With PBE+D3, we obtain for orthorhombic InAl11 (space group Amm2, orthorhombic) a calculated Eg of 0.00 eV.
With AM05, we obtain for 2H-copper gallium oxide (under biaxial strain of +0.8% in the (0001) plane) a V/N of 11.2 Å^3/atom. When unstrained CuGaO2 (R-3m) is measured, the volume is 11.32 Å³/atom (diffraction).
Calculations on tetragonal ordered InAs0.5Sb0.5 (space group P-4m2, tetragonal) with MACE-MPA-0 (machine-learned potential) yield a lowest q = 0 optical phonon frequency ν_opt (minus sign if imaginary) of 48.01 cm^-1.
With PET-OMat-S (machine-learned potential), we obtain for tetragonal LaGdB8C4 (space group I4/mmm, tetragonal) (remark: without LO-TO splitting) a highest Γ-point phonon frequency of 1346 cm^-1.
Calculations on tetragonal ordered MgS0.5Se0.5 (space group P-4m2, tetragonal) with AM05 yield a V/N of 25.0 Å^3/atom.
Calculations on WMo3S8 (space group Imm2) with PET-OMat-S+D3(BJ) (machine-learned potential) yield a bulk modulus B0 of 60 GPa.
Calculations on trigonal ordered GaP0.5As0.5 (space group P3m1, trigonal) (under 1.5 GPa) with r²SCAN yield a calculated Eg of 1.35 eV. In experiments on GaP0.5As0.5 (alloy, F-43m) at ambient pressure, the band gap is 2.0 eV (300 K).
With r²SCAN, we obtain for Zn4SSe2Te (space group P3m1) (+2.4% biaxial strain in the (0001) plane) a unit-cell parameter a of 4.129 Å, a length of lattice vector c of 13.08 Å, a density of 4.980 g/cm³, a mean distance to the closest neighbouring atom of 2.452 Å, a min. Se–1NN distance of 2.463 Å and a distance from selenium to the furthest atom in its first coordination sphere of 2.503 Å.
Calculations on Bi2CSe (space group Cm) with r²SCAN yield a density of states N(E) averaged over approximately EF ± 0.2 eV of 0.093 states/eV per atom.
With PBE, we obtain for Ru5Ni3Ag2 (space group Cmmm) (on the lattice of Ru5Pt3Ag2) a mean distance to the closest neighbouring atom of 2.642 Å and an average nearest-neighbor distance at the 12-coordinate Ni site of 2.753 Å.
With PBEsol, we obtain for AlNbO4 (space group P-4m2) a V/N of 9.7 Å^3/atom.
With LDA, we obtain for orthorhombic RuCoB (space group Fmmm, orthorhombic) (same cell size and shape as FeCoB) a magnetization M of 0.27 μB/atom.
Calculations on orthorhombic Na2LiS3 (space group Amm2, orthorhombic) (ε_biax = +2% in the (001) plane, all other strains zero) with RPBE yield a mh* (harmonic average over directions) of 0.952 m_e.
With PBE0@PBE, we obtain for orthorhombic ordered GeS0.5Se0.5 (space group Pmn21, orthorhombic) a calculated Eg of 2.00 eV. When GeS0.5Se0.5 (alloy, Pnma) is measured, the band gap is 1.38 eV (polarised absorption and photoreflectance).
Calculations on Al8Se7S (space group Pm) with LDA yield a V/N of 23.6 Å^3/atom.
Calculations on moissanite-6H (silicon carbide) with LDA yield a calculated Eg of 2.06 eV. When SiC (P63mc) is measured, the band gap is 3.02 eV (6H, 0 K, indirect).
Calculations on spinel Lu2CdS4 with LDA yield a unit-cell parameter a of 10.87 Å, a density of 6.117 g/cm³ and a mean distance to the closest neighbouring atom of 2.537 Å. In experiments on Lu2CdS4 (Fd-3m), a = 10.945 Å (diffraction) and the density is 5.85 g/cm³ (spinel).
With PBEsol, we obtain for trigonal InScMn2O6 (space group P-3m1, trigonal) (under biaxial strain of -2.4% in the (0001) plane) a strain perpendicular to the (0001) plane of 2.313 %.
Calculations on Al4Te2SeS (space group P3m1) (at 1 GPa) with LDA yield a V/N of 25.0 Å^3/atom.
With PBEsol, we obtain for orthorhombic PtNi3Ge4 (space group Pmc21, orthorhombic) (remark: doubtful: it includes the strain energy of another functional's geometry) a ΔEf of -0.40 eV atom⁻¹.
With PBEsol, we obtain for rhombohedral MgNiTi2O6 (space group R3, rhombohedral) a unit-cell parameter a of 5.019 Å, a length of lattice vector c of 13.75 Å, a density of 4.561 g/cm³, a mean distance to the closest neighbouring atom of 1.899 Å, a min. Ti–1NN distance of 1.865 Å and a distance from titanium to the furthest atom in its first coordination sphere of 2.097 Å.
With PBE+U, we obtain for monoclinic MgFe4Ag3O8 (space group C2/m, monoclinic) a V/N of 11.5 Å^3/atom.
With PET-OMAD-S (machine-learned potential), we obtain for tetragonal SiWS5 (space group I4mm, tetragonal) (remark: without LO-TO splitting) a highest Γ-point phonon frequency of 500 cm^-1.
With PET-MAD-S 1.6+D3(BJ) (machine-learned potential), we obtain for Ga4P2AsSb (space group I-4) (remark: without LO-TO splitting) a highest Γ-point phonon frequency of 359 cm^-1.
Calculations on LaAu2 (space group P6/mmm) with r²SCAN (remark: without LO-TO splitting) yield a highest Γ-point phonon frequency of 134 cm^-1.
With GFN1-xTB (tight binding), we obtain for trigonal W3ReS4Se4 (space group P3m1, trigonal) (under biaxial strain of -1% in the (0001) plane) a density of states N(E) averaged over approximately EF ± 0.4 eV of 0.287 states/eV per atom.
With MACE-MPA-0 (machine-learned potential), we obtain for rhombohedral ordered PbHf0.5Zr0.5O3 (space group R3m, rhombohedral) a c44 of 46.88 GPa.
Calculations on Sr4Mg3FeF16 (space group Cm) with PBE+U yield a calculated gap between occupied and unoccupied bands at the sampled k-points (may overestimate the band gap, reported as 0 below 0.1 eV) of 3.57 eV.
With PBE, we obtain for rock-salt germanium monosulfide a V/N of 20.3 Å^3/atom. Measurements on GeS (Pnma) find a volume of 20.48 Å³/atom (diffraction).
Calculations on tetragonal ordered In0.5Ga0.25Al0.25N (space group I-4, tetragonal) with HSE06@PBE yield a calculated Eg of 2.04 eV.
With MACE-MPA-0 (machine-learned potential), we obtain for tetragonal Ni2Au3Al3 (space group P4mm, tetragonal) a G_Hill of 33.24 GPa, a Young's modulus (Voigt–Reuss–Hill average) of 91.86 GPa, a c11 of 133.7 GPa, a c12 of 122.6 GPa, a c13 of 109.8 GPa and a c33 of 244.6 GPa.
With PBEsol, we obtain for tetragonal CaPt2P2 (space group I4/mmm, tetragonal) a density of states N(E) averaged over approximately EF ± 0.2 eV of 0.360 states/eV per atom.